formula, symmetry, system, functional, remark, result, lab value
PtNiGeSi, P21/m, "(010) surface, 7.0 Å film", PBEsol, -, mean nearest-neighbour distance 2.304 Å; slab thickness between the outermost nuclei 5.485 Å; minimum nearest-neighbour distance 2.240 Å, -
InGaO2, P3m1, "sheet, 1 layer", PBE+D3(BJ), -, formation enthalpy -1.29 eV atom⁻¹, -
Na2CdCl4, "Pbam, no. 55", "(010) facet, 5.9 Å thick film", PBEsol, -, mean nearest-neighbour distance 2.598 Å; slab thickness between the outermost nuclei 4.527 Å; minimum nearest-neighbour distance 2.528 Å, -
NaCl-type NaBr, -, -, AM05, -, mean atomic volume 27.3 Å3/atom, "volume 26.65 Å³/atom (305 K, diffraction)"
Ta2W2TiC5, "I4/mmm, no. 139", -, PET-MAD-S 1.6 (machine-learned potential), -, elastic stiffness constant C44 126.4 GPa; Poisson's ratio νH in the Hill approximation 0.261; isotropic aggregate VP 6.272 km s⁻¹; aggregate shear-wave velocity VS 3.569 km s⁻¹; Debye temperature derived from elastic moduli 537.7 K, -
SnSi2, "P3m1, no. 156", "(11-20) facet, d_slab = 4.1 Å, hydrogen termination", r2SCAN+D3(BJ), -, electron affinity (EA) 2.90 eV, -
KCoMnAs2, I-4m2, -, PW91, doubtful: it includes the strain energy of another functional's geometry, formation enthalpy -0.35 eV atom⁻¹, -
LuReNiAl, "F-43m, no. 216", "(110) facet, 6.7 Å thick film", vdW-DF, -, work function 3.46 eV, -
TaRuNiAl, "P4mm, no. 99", "(110) facet, 6.3 Å thick film", PET-OMat-S (machine-learned potential), -, specific surface energy 1.91 J m⁻², -
PbSnSTe, "R3m, no. 160", "(11-20) facet, 8.6 Å thick film", PBEsol, -, mean nearest-neighbour distance 2.744 Å; slab thickness between the outermost nuclei 6.629 Å; minimum nearest-neighbour distance 2.624 Å, -
rock-salt NbC, -, -, PBE, -, bulk modulus B0 302 GPa, bulk modulus 311 GPa (NaCl type)
AgCrSeTe, "R3m, no. 160", -, PET-OMat-S (machine-learned potential), -, Voigt–Reuss–Hill shear modulus 4.01 GPa; aggregate Young's modulus Y (VRH) 11.65 GPa; elastic stiffness constant C11 56.29 GPa; elastic stiffness constant C12 46.85 GPa; elastic stiffness constant C13 34.22 GPa; elastic stiffness constant C33 47.81 GPa, -
bcc W, -, "(110) facet, 11.2 Å thick film", PBEsol, -, specific surface energy 3.58 J m⁻², W (Im-3m): mean surface energy 2.9 J/m²
TiNiSi2, "Pmmm, no. 47", "Zn atom occupying a Ni lattice site, sublattice concentration 1/8", LDA, -, N(E) within ~0.4 eV of EF 0.470 states/eV per atom, -
Ti5Te4, "I4/m, no. 87", "(001) facet, 5.6 Å thick film", PET-OMat-S (machine-learned potential), -, specific surface energy 0.94 J m⁻², -
Ge3C, "P3m1, no. 156", "Bi atom occupying a Ge lattice site (site 6 of 6), sublattice concentration 1/24", PBEsol, -, energy of substitution 1.59 eV, -
As2Sb2SeTe5, "Pm, no. 6", "2D sheet, 1L", HSE06, -, calculated energy gap 0.99 eV, -
In5P3As2, "I-4m2, no. 119", -, PET-OMat-S (machine-learned potential), without LO-TO splitting, highest-frequency Γ mode without LO–TO splitting 305 1/cm, -
IrO2, "P4_2/mnm, no. 136", "neutral O vacancy, 24 atoms/cell", PBEsol, "doubtful: the average over energy may be far from the value at the Fermi level itself, and can even change the other way", N(E) within ~0.4 eV of EF 0.473 states/eV per atom, -
In, -, "(001) film, about 13 Å thick, with Ag for the outermost In", PBE, -, calculated energy gap 0.00 eV, -
Sc4InN5, I4/mmm, "(110) surface, 4.5 Å film", r2SCAN, -, electron affinity (EA) 2.36 eV, -
Ru3Sb, Pm-3m, "(111) surface, 4.5 Å film", RPBE, -, work function 4.01 eV, -
ScVC2, R-3m, "(11-20) surface, 4.6 Å film", WC, doubtful: it includes the strain energy of another functional's geometry, specific surface energy 3.13 J m⁻², -
TiSn3S4Te2Se2, "Cm, no. 8", -, PBE+rVV10L, doubtful: it includes the strain energy of another functional's geometry, "energy of mixing ΔE_mix (reference states: TiSn3S4Te4 and TiSn3S4Se4, both in space group R3m) -10.16 meV per atom", -